Calculated properties

Within HSE06, monoclinic Cd7Hg8O16Pd (space group P2_1/c, #14) is found to have an energy of formation of -0.62 eV/atom.
The (0001) surface of CuSc6Hf2N9 (space group R-3m) was studied in r2SCAN, where its ionization energy equals 4.63 eV.
tetragonal Mo2NbO6 (space group P4_2/mnm, #136) was studied in r2SCAN, where its energy of formation equals -2.30 eV/atom.
Within HSE06, monoclinic Li3Mg4NaO16Sb4 (space group C2, #5) is found to have a calculated band gap of 4.74 eV.
BaMg27B48 (space group P-62m) was studied in r2SCAN, where its volume equals 11.2 Å³/atom.
Within HSE06, monoclinic BiH2LiO4 (space group C2/c, #15) is found to have a calculated least direct gap of 3.07 eV.
orthorhombic AlB3C3N2 (space group Aem2, #39) was studied in HSE06, where its calculated least direct gap equals 1.77 eV.
tetragonal Hg2Pd5Y (space group I4/mmm, #139) was studied in r2SCAN, where its shear modulus equals 41 GPa and its Young's modulus equals 110 GPa.
Within HSE06, AlTi4Ge2AsO16 (space group Pmma) is found to have a calculated band gap with spin-orbit coupling of 2.91 eV.
trigonal Ni7Si2 (space group P-31m, #162) was studied in r2SCAN, where its net moment equals 0.15 μB/atom.
Within r²SCAN+rVV10, orthorhombic Ba2CdO3 (space group Pnma, #62) is found to have an energy of formation of -2.28 eV/atom.
tetragonal Bi2O3 (bismuth(III) oxide) (space group P-42_1c, #114) was studied in r2SCAN, where its volume equals 17.4 Å³/atom. Measurements on Bi2O3 (P-421c) find a volume of 16.91 Å³/atom (diffraction).
Within r2SCAN, monoclinic NbO12WY5 (space group C2, #5) is found to have a volume of 13.3 Å³/atom.
AgOsO3 (space group R-3c) was studied in r2SCAN, where its density equals 10.18 g/cm³, its energy above competing phases equals 100 meV/atom and its cohesive energy equals 4.65 eV/atom.
A neutral Ni monovacancy (V_Ni) in tetragonal Ni2Pt4ScTi (space group I4/mmm, #139) was studied in r2SCAN, where its change of the net moment by a vacancy equals -0.45 μB.
cubic C4Ti3W (space group Pm-3m, #221) was studied in r2SCAN, where its bulk modulus equals 302 GPa.